Relaxed structures from a DFT study of C on Se's site in GeSe2 (I-42d)

They can include metastable forms and reference structures, such as a clean host or a free molecule. Learned potentials proposed many of the starting structures, and made any amorphous part.

A periodic cell (CGe16Se31, charge +2), relaxed in DD-RSH-CAM:
48
Lattice="-11.5864 0 0 0 -11.5864 0 -5.7932 -5.7932 9.6418" pbc="T T T"
Ge -5.666 -5.784 0.067
Ge -5.946 -11.601 0.178
Se -1.768 -1.542 0.667
Se -1.28 -7.464 1.074
Se -10.189 -4.182 1.12
Se -4.401 -10.227 1.305
Se -7.134 -7.201 1.25
Se -4.25 -4.318 1.274
Se -7.258 -1.591 1.395
C -11.1 -10.78 1.557
Ge -11.716 -2.584 1.959
Ge -11.537 -8.948 2.332
Ge -5.748 -8.67 2.478
Ge -5.687 -2.949 2.552
Se -10.437 -11.978 2.687
Se -10.025 -7.51 3.375
Se -12.66 -3.934 3.625
Se -4.277 -13.004 3.655
Se -7.145 -10.173 3.655
Se -13.114 -10.12 3.661
Se -4.351 -7.211 3.676
Se -7.016 -4.515 3.79
Ge -14.349 -14.352 4.844
Ge -8.702 -8.843 4.805
Ge -14.476 -8.602 4.872
Ge -7.886 -3.407 5.637
Se -7.264 -12.79 5.73
Se -4.167 -4.318 5.928
Se -10.15 -10.221 6.047
Se -10.059 -4.229 5.968
Se -12.939 -12.994 6.13
Se -4.221 -10.088 6.14
Se -7.447 -7.298 6.071
Se -13.003 -7.19 6.064
Ge -9.014 -5.96 7.2
Ge -8.708 -11.647 7.263
Ge -14.342 -11.514 7.316
Ge -14.428 -5.729 7.254
Se -7.524 -15.948 8.213
Se -7.239 -10.246 8.437
Se -16.02 -7.093 8.364
Se -10.08 -13.087 8.503
Se -15.77 -12.963 8.51
Se -12.877 -10.119 8.523
Se -10.422 -7.284 8.494
Se -13.145 -15.92 8.644
Ge -6.014 -5.763 9.489
Ge -17.318 -11.609 9.637

A periodic cell (CGe16Se31, charge +1, net moment 1 μB), relaxed in DD-RSH-CAM with forces of up to 0.13 eV/Å left:
48
Lattice="-11.5864 0 0 0 -11.5864 0 -5.7932 -5.7932 9.6418" pbc="T T T"
Ge -11.554 -5.81 0.083
Ge -5.668 -5.784 0.077
Ge -5.905 -11.599 0.164
Se -1.732 -1.505 0.58
Se -1.334 -7.464 1.124
Se -10.25 -4.14 1.172
Se -4.365 -10.225 1.305
Se -7.134 -7.207 1.259
Se -4.213 -4.346 1.271
Se -7.197 -1.587 1.387
C -11.03 -10.714 1.469
Ge -11.723 -2.445 2.009
Ge -11.607 -9.034 2.33
Ge -5.75 -8.693 2.472
Ge -5.638 -2.948 2.536
Se -10.402 -12.031 2.638
Se -10.105 -7.552 3.377
Se -7.177 -10.185 3.623
Se -12.71 -3.906 3.588
Se -4.268 -12.993 3.663
Se -4.366 -7.252 3.706
Se -13.129 -10.156 3.755
Se -6.983 -4.493 3.785
Ge -8.732 -8.846 4.776
Ge -14.342 -14.343 4.857
Ge -14.49 -8.643 4.915
Se -7.254 -12.783 5.73
Ge -7.854 -3.411 5.654
Se -4.168 -4.297 5.95
Se -10.04 -4.247 5.892
Se -7.436 -7.316 6.027
Se -10.144 -10.233 6.055
Se -13.015 -7.186 6.051
Se -12.955 -12.98 6.162
Se -4.268 -10.093 6.199
Ge -8.999 -5.967 7.145
Ge -8.697 -11.648 7.27
Ge -14.421 -5.727 7.253
Ge -14.378 -11.525 7.351
Se -7.5 -15.959 8.148
Se -16.023 -7.098 8.302
Se -10.42 -7.271 8.443
Se -10.093 -13.084 8.494
Se -7.25 -10.256 8.477
Se -13.122 -15.928 8.642
Se -15.798 -12.952 8.576
Se -12.902 -10.127 8.55
Ge -5.932 -5.716 9.48

A periodic cell (CGe16Se31), relaxed in DD-RSH-CAM:
48
Lattice="-11.5864 0 0 0 -11.5864 0 -5.7932 -5.7932 9.6418" pbc="T T T"
Ge -5.666 -5.758 0.012
Ge -6.126 -11.379 0.087
C -10.353 -10.304 0.651
Se -1.157 -7.475 1.002
Se -4.384 -10.173 1.216
Se -10.159 -4.32 1.177
Se -4.286 -4.307 1.238
Se -7.065 -7.178 1.267
Se -7.229 -1.548 1.298
Se -1.425 -1.346 1.321
Ge -11.165 -8.999 1.962
Ge -11.589 -2.892 2.407
Ge -5.616 -8.627 2.456
Ge -5.756 -2.919 2.46
Se -9.918 -7.481 3.258
Se -12.752 -10.068 3.452
Se -10.122 -13.058 3.582
Se -4.291 -13.06 3.646
Se -4.131 -7.172 3.59
Se -13.003 -4.353 3.597
Se -7.015 -10.091 3.68
Se -7.207 -4.344 3.678
Ge -14.141 -8.529 4.711
Ge -8.628 -8.761 4.758
Ge -14.448 -2.932 4.821
Ge -8.689 -2.899 4.809
Se -3.953 -10.111 5.791
Se -10.092 -10.184 5.94
Se -4.444 -4.306 5.932
Se -7.257 -13.039 6.008
Se -10.162 -4.353 5.959
Se -12.952 -13.258 6.148
Se -7.389 -7.252 6.053
Se -13.041 -6.985 6.247
Ge -14.256 -11.554 7.149
Ge -8.659 -11.568 7.202
Ge -14.848 -5.801 7.305
Ge -8.829 -5.806 7.261
Se -15.894 -12.857 8.223
Se -16.204 -7.409 8.271
Se -7.272 -16.019 8.396
Se -12.896 -10.131 8.428
Se -7.24 -10.137 8.433
Se -10.047 -13.002 8.453
Se -10.366 -7.05 8.519
Se -14.603 -15.82 9.385
Ge -17.328 -11.559 9.561
Ge -5.798 -5.861 9.584

A periodic cell (CGe16Se31, charge -2), relaxed in DD-RSH-CAM with forces of up to 0.10 eV/Å left:
48
Lattice="-11.5864 0 0 0 -11.5864 0 -5.7932 -5.7932 9.6418" pbc="T T T"
Ge -11.606 -11.135 0.056
Ge -11.63 -6.314 0.095
C -10.843 -9.644 0.988
Se -10.243 -4.509 0.996
Se -7.12 -1.41 1.099
Se -1.337 -1.276 1.096
Se -4.309 -10.09 1.166
Se -7.096 -7.167 1.213
Se -4.239 -4.302 1.152
Se -1.605 -7.106 1.661
Ge -11.554 -2.905 2.161
Ge -5.674 -2.837 2.315
Ge -11.708 -8.793 2.444
Ge -5.731 -8.67 2.412
Se -10.092 -13.084 3.378
Se -7.171 -4.288 3.437
Se -7.246 -10.122 3.491
Se -13.027 -4.173 3.491
Se -4.331 -12.969 3.584
Se -10.188 -7.358 3.621
Se -4.316 -7.302 3.705
Se -13.021 -10.196 3.804
Ge -8.662 -2.9 4.622
Ge -14.38 -14.315 4.793
Ge -8.671 -8.725 4.754
Ge -14.491 -8.748 4.962
Se -10.096 -4.381 5.768
Se -7.278 -13.041 5.852
Se -4.24 -4.255 5.882
Se -10.05 -10.173 6.01
Se -7.255 -7.297 6
Se -13.086 -7.165 6.047
Se -13.121 -12.895 6.097
Se -4.322 -10.044 6.249
Ge -8.683 -5.761 7.08
Ge -8.655 -11.662 7.188
Ge -14.459 -5.639 7.211
Ge -14.708 -11.715 7.641
Se -7.334 -15.831 8.215
Se -12.888 -10.174 8.319
Se -10.127 -7.152 8.327
Se -12.922 -15.83 8.353
Se -10.085 -13.047 8.438
Se -7.042 -10.482 8.396
Se -15.933 -6.852 8.576
Se -15.948 -14.102 9.523
Ge -11.525 -17.296 9.56
Ge -11.493 -11.521 9.585

A periodic cell (CGe16Se31, charge -1, net moment 1 μB), relaxed in DD-RSH-CAM with forces of up to 0.11 eV/Å left:
48
Lattice="-11.5864 0 0 0 -11.5864 0 -5.7932 -5.7932 9.6418" pbc="T T T"
Ge -11.58 -11.204 0.005
Ge -11.62 -6.193 0.263
C -11.028 -9.525 0.862
Se -10.166 -4.47 1.097
Se -4.245 -4.332 1.144
Se -7.125 -1.43 1.111
Se -1.295 -1.262 1.143
Se -4.326 -10.107 1.154
Se -7.136 -7.183 1.161
Se -1.658 -7.059 1.696
Ge -11.528 -2.879 2.248
Ge -5.665 -2.851 2.31
Ge -5.769 -8.684 2.366
Ge -11.791 -8.747 2.473
Se -10.053 -13.075 3.445
Se -7.266 -10.146 3.458
Se -7.148 -4.299 3.452
Se -13.02 -4.167 3.523
Se -4.322 -12.974 3.566
Se -10.186 -7.401 3.618
Se -4.347 -7.319 3.658
Se -13.032 -10.211 3.8
Ge -8.62 -2.92 4.663
Ge -14.392 -14.308 4.804
Ge -8.649 -8.761 4.768
Ge -14.52 -8.744 4.939
Se -10.073 -4.387 5.806
Se -7.229 -13.063 5.888
Se -4.239 -4.262 5.9
Se -7.232 -7.286 5.96
Se -13.079 -7.186 6.014
Se -13.134 -12.869 6.087
Se -10.02 -10.181 6.061
Se -4.339 -10.033 6.231
Ge -8.689 -5.813 7.087
Ge -8.616 -11.689 7.208
Ge -14.426 -5.65 7.185
Ge -14.717 -11.699 7.616
Se -7.33 -15.873 8.23
Se -12.908 -15.84 8.336
Se -12.901 -10.167 8.296
Se -10.137 -7.185 8.333
Se -6.937 -10.524 8.397
Se -10.056 -13.047 8.462
Se -15.862 -6.886 8.594
Se -16.134 -14.032 9.333
Ge -11.535 -17.323 9.557
Ge -11.513 -11.521 9.563

A periodic cell (CGe16Se31, net moment 2 μB), relaxed in DD-RSH-CAM with forces of up to 0.12 eV/Å left:
48
Lattice="-11.5864 0 0 0 -11.5864 0 -5.7932 -5.7932 9.6418" pbc="T T T"
Se -8.854 -10.196 0.046
C -10.551 -10.325 0.8
Se -1.272 -7.416 1.017
Se -4.164 -10.096 1.19
Se -7.027 -7.231 1.206
Se -10.226 -4.312 1.194
Se -4.248 -4.3 1.205
Se -7.077 -1.402 1.184
Se -1.544 -1.35 1.39
Ge -11.314 -8.943 2.013
Ge -5.588 -8.67 2.413
Ge -11.655 -2.885 2.422
Ge -5.718 -2.886 2.403
Se -9.927 -7.454 3.199
Se -7.227 -4.318 3.537
Se -10.142 -13.064 3.56
Se -7.031 -10.154 3.556
Se -12.811 -9.986 3.589
Se -4.195 -7.179 3.626
Se -4.296 -13.073 3.679
Se -13.022 -4.341 3.675
Ge -8.591 -8.757 4.637
Ge -8.691 -2.913 4.749
Ge -14.225 -8.478 4.848
Ge -14.477 -14.521 4.905
Se -7.255 -7.247 5.849
Se -10.047 -10.153 5.866
Se -4.034 -10.092 5.885
Se -10.126 -4.428 5.881
Se -7.246 -13.078 5.964
Se -4.47 -4.287 6.03
Se -12.974 -13.192 6.152
Se -13.133 -6.937 6.397
Ge -8.64 -11.569 7.125
Ge -8.685 -5.849 7.104
Ge -14.31 -11.547 7.205
Ge -14.915 -5.729 7.518
Se -7.306 -16 8.345
Se -15.874 -12.896 8.332
Se -7.221 -10.142 8.35
Se -16.338 -7.387 8.322
Se -10.058 -12.976 8.371
Se -12.909 -10.12 8.449
Se -10.049 -7.254 8.412
Ge -11.423 -17.316 9.604
Ge -5.784 -11.564 9.562
Ge -11.443 -11.544 9.63
Ge -5.942 -5.855 9.635

A periodic cell (CGe16Se31), relaxed in DD-RSH-CAM with forces of up to 0.12 eV/Å left:
48
Lattice="-11.5864 0 0 0 -11.5864 0 -5.7932 -5.7932 9.6418" pbc="T T T"
Ge -0.14 -0.061 0.001
C -10.518 -10.324 0.773
Se -1.251 -7.434 1.019
Se -4.177 -10.111 1.199
Se -7.009 -7.247 1.186
Se -10.231 -4.306 1.186
Se -4.248 -4.312 1.212
Se -7.084 -1.429 1.208
Se -1.537 -1.351 1.388
Ge -11.288 -8.961 2.015
Ge -5.57 -8.667 2.42
Ge -11.656 -2.888 2.424
Ge -5.726 -2.909 2.409
Se -9.92 -7.465 3.201
Se -10.128 -13.068 3.548
Se -7.232 -4.332 3.549
Se -7.008 -10.144 3.581
Se -12.803 -9.985 3.594
Se -4.177 -7.169 3.62
Se -4.309 -13.088 3.681
Se -13.019 -4.343 3.675
Ge -8.591 -8.765 4.646
Ge -14.217 -8.467 4.846
Ge -8.689 -2.916 4.751
Ge -14.483 -14.528 4.899
Se -10.048 -10.152 5.875
Se -4.024 -10.081 5.883
Se -7.269 -7.255 5.861
Se -10.125 -4.431 5.883
Se -7.246 -13.071 5.957
Se -4.484 -4.292 6.008
Se -12.981 -13.205 6.153
Se -13.133 -6.935 6.41
Ge -8.635 -11.567 7.126
Ge -8.694 -5.852 7.115
Ge -14.304 -11.541 7.199
Ge -14.934 -5.736 7.492
Se -15.878 -12.876 8.322
Se -16.338 -7.383 8.323
Se -7.311 -16.006 8.359
Se -10.047 -12.97 8.374
Se -12.904 -10.128 8.448
Se -7.228 -10.142 8.362
Se -10.097 -7.21 8.425
Ge -11.497 -17.287 9.625
Se -14.651 -15.916 9.608
Ge -5.785 -11.562 9.564
Ge -11.434 -11.547 9.627

A periodic cell (CGe16Se31, charge -1, atomic moments summing to 0.6 μB), relaxed in r2SCAN+rVV10:
48
Lattice="-11.5864 0 0 0 -11.5864 0 -5.7932 -5.7932 9.6418" pbc="T T T"
Ge -5.785 -11.583 0.059
Ge -11.533 -5.815 0.134
Ge -5.676 -5.825 0.094
Se -1.688 -1.619 0.737
Se -1.306 -7.483 1.189
Se -4.309 -10.195 1.288
Se -7.16 -7.266 1.278
Se -4.235 -4.348 1.26
Se -10.173 -4.235 1.305
Se -7.162 -1.521 1.26
C -10.992 -10.765 1.562
Ge -11.646 -2.524 2.167
Ge -11.555 -9.057 2.392
Ge -5.748 -8.732 2.492
Ge -5.71 -2.951 2.498
Se -10.312 -12.059 2.739
Se -10.043 -7.56 3.442
Se -4.257 -12.992 3.597
Se -12.786 -4.027 3.644
Se -7.108 -10.242 3.713
Se -4.357 -7.258 3.718
Se -13.119 -10.174 3.812
Se -7.074 -4.332 3.774
Ge -8.868 -2.764 4.453
Ge -14.427 -14.403 4.853
Ge -8.638 -8.835 4.865
Ge -14.49 -8.647 4.967
Se -10.111 -4.419 5.817
Se -7.285 -13.187 5.986
Se -4.281 -4.326 5.99
Se -10.074 -10.245 6.118
Se -7.271 -7.318 6.062
Se -13.014 -7.174 6.099
Se -12.986 -13.09 6.2
Se -4.293 -10.147 6.2
Ge -8.729 -5.744 7.117
Ge -8.607 -11.757 7.238
Ge -14.449 -5.707 7.296
Ge -14.381 -11.567 7.374
Se -7.275 -15.852 8.294
Se -10.184 -7.177 8.382
Se -10.105 -13.107 8.503
Se -7.254 -10.291 8.525
Se -15.955 -7.101 8.462
Se -13.069 -15.883 8.606
Se -15.778 -13.001 8.637
Se -12.912 -10.14 8.558
Ge -5.992 -17.332 9.593
